Simulation summary

1. monoclinic nickelous chloride (C2/m, No. 12): rev-vdW-DF2 (remark: not the ground state) average volume per atom 19.5 Å^3/atom [experimental value: NiCl2 (R-3m): volume = 20.31 Å³/atom (diffraction)]
2. tetragonal CdHgS<sub>2</sub> (P-4m2, No. 115): PBEsol average volume per atom 25.1 Å^3/atom